With PBEsol, we obtain for Ba2HfTe4 [I4/mmm, no. 139] ((001)-plane biaxial strain: +2.4%) (remark: doubtful) a density of states within about 0.2 eV of the Fermi level of 0.117 states/eV per atom.
Calculations on Ni2AuInBi [P3m1, no. 156] with PBE yield a density of states within about 0.2 eV of the Fermi level of 0.379 states/eV per atom.
Experimentally, MnO2 (P42/mnm) has an ordered moment of 2.34 μB (rutile, for Mn, neutron scattering). With PBEsol, we obtain for β-MnO2 [P42/mnm, no. 136] a density of states within about 0.2 eV of the Fermi level of 0.244 states/eV per atom and a largest spin moment on one atom of 2.159 μB.
Calculations on CoNiSi2 [Pmc21, no. 26] ((001)-plane biaxial strain: -2.4%) with PBE yield a density of states within about 0.2 eV of the Fermi level of 0.362 states/eV per atom.
With PBEsol, we obtain for TiMnSi2 [P21] (+1% uniaxial strain along [001], other dimensions held) a density of states within about 0.2 eV of the Fermi level of 0.634 states/eV per atom, a spin polarisation near the Fermi level of 5.67 %, a largest spin moment on one atom of 0.639 μB, an energy relative to the unstrained cell of 1.017 meV/atom and a uniaxial stress, positive in tension of 2.721 GPa.
Calculations on LiLaSb2 [P4/nmm, no. 129] ((001) biaxial strain, ε_∥ = -2.25%, ε_⊥ = 0) with PBE (remark: doubtful) yield a density of states within about 0.2 eV of the Fermi level of 0.167 states/eV per atom.
Calculations on Co2Ni2SiGe [P-6m2] (at 8 GPa) with LDA yield a density of states within about 0.2 eV of the Fermi level of 0.698 states/eV per atom.
With PBEsol, we obtain for Pt6HfSi2 [P-6] (at 9 GPa) a density of states within about 0.2 eV of the Fermi level of 0.188 states/eV per atom.
Experiment gives unstrained FeBO3 (R-3c) an ordered moment of 4.7 μB (for Fe, 77 K). With LDA, we obtain for calcite-type FeBO3 [R-3c] (+1.6% uniaxial strain along [0001]) (remark: not the ground state) a density of states within about 0.2 eV of the Fermi level of 0.384 states/eV per atom, a spin polarisation near the Fermi level of -29.39 % and a largest spin moment on one atom of 4.181 μB.
Calculations on PbGe [R3m, no. 160] with PBE yield a density of states within about 0.2 eV of the Fermi level of 0.251 states/eV per atom.
With SCAN, we obtain for YPt2Si2 [P4/nmm, no. 129] a density of states within about 0.2 eV of the Fermi level of 0.460 states/eV per atom.
With PBEsol, we obtain for ordered SrPd2AsSb0.5P0.5 [P4mm, no. 99] ((100)-plane biaxial strain: +0.8%) a density of states within about 0.2 eV of the Fermi level of 0.434 states/eV per atom, an energy relative to the unstrained cell of 1.228 meV/atom and a mean in-plane stress, positive in tension of 1.244 GPa.
Calculations on MnFeB2 [Pmc21, no. 26] with WC yield a density of states within about 0.2 eV of the Fermi level of 0.498 states/eV per atom, a spin polarisation near the Fermi level of -59.75 % and a largest spin moment on one atom of 1.733 μB.
With r2SCAN, we obtain for Hf3SiO4 [Imm2, no. 44] a density of states within about 0.2 eV of the Fermi level of 0.391 states/eV per atom.
Calculations on CoNiSi4 [P4/mmm, no. 123] (at a pressure of 1.5 GPa) with PBEsol yield a density of states within about 0.2 eV of the Fermi level of 0.182 states/eV per atom.
Calculations on NiPd [R-3m, no. 166] (with the lattice vectors of NiFe) with r2SCAN yield a density of states within about 0.2 eV of the Fermi level of 0.710 states/eV per atom, a mean Fermi velocity of 4.657 10⁵ m/s, a spin polarisation near the Fermi level of -56.47 % and a largest spin moment on one atom of 0.840 μB.